formula  symmetry  case  measured  method  remark  theoretical band gap [eV]
MgCdSi2As4  I-4  +1.2% uniaxial strain along [110]  -  PBE0-1/3  -  2.88
BaMnSO  P21/m, monoclinic  lattice parameters set to BaCoSO values  -  HSE06  -  3.05
Li2CdSiSe4  I-4  -2.4% uniaxial strain along [100], other dimensions held  -  r2SCAN50  -  5.95
SrBaNI  P63mc  -  -  HSE06  -  2.60
Sr2RuAlO6  Fm-3m, cubic  under biaxial strain of +1.5% in the (001) plane  -  PBEsol  not the ground state  0.00
Sn2Sb2Te5  Cm, monoclinic  -  -  PBEsol+D3(BJ)  -  0.00
In2AlAs3  Imm2, orthorhombic  -  -  B3LYP  -  1.32
Rh3Ru  Pm-3m, cubic  lattice parameters set to Rh3Co values  -  HISS  -  0.00
AlBN2  R3m, rhombohedral  at 1.5 GPa  -  HSE06  -  4.20
Tl3FBr2  Immm, orthorhombic  -  -  LDA  -  1.03
La2Pt4ZnAg3  C222, orthorhombic  under biaxial strain of -2% in the (100) plane  -  r2SCAN  -  0.00
Cu3In2GaO6  C2/m, monoclinic  -  -  r2SCAN  -  0.79
LiFeF4  Cmmm, orthorhombic  uniaxial [100] strain of +1.6%  -  HSE06  -  4.61
ordered TiPdCuIn0.5Al0.5  P-4m2, tetragonal  -  -  HSE06  -  0.00
Hf3Pd3Cu2AuIn3  Imm2, orthorhombic  -  -  PBEsol  -  0.00
ordered Ba0.75Sr0.25O  Pm-3m, cubic  +4.5% shear deformation between [110] and [001]  -  ωB97X  -  8.36
InGaAlN3  P3m1, trigonal  -3% biaxial strain parallel to (11-20), zero out-of-plane strain  -  B1WC  -  2.12
wurtzite cadmium selenide  -  -  band gap 1.74 eV (hexagonal)  SCAN0  -  2.40
Pb3SnSe4  P4/mmm, tetragonal  -  -  GW (G₀W₀@r2SCAN)  doubtful: the gap is so narrow that the bands may be crossed or inverted  0.13
RuB2-type osmium diboride  -  under biaxial strain of +2% in the (001) plane  unstrained OsB2 (orthorhombic, Pmmn): band gap 0 eV (metallic, no gap)  HSE06  -  0.00
Ga7As3Sb4  R3m, rhombohedral  -  -  LDA  -  0.00
TiSi2-type RuAl2  -  under biaxial strain of -1% in the (100) plane  unstrained RuAl2 (Fddd): band gap 0.3 eV (polycrystal, 95% dense, Arrhenius fit of resistivity above 500 K)  HSE06  -  0.67
Y2NBi  P4/nmm, tetragonal  -  -  r2SCAN+SOC  -  0.00
CrAlS3  Cmc21, orthorhombic  lattice parameters set to CrAlSe3 values  -  PBEsol+DMFT  -  1.26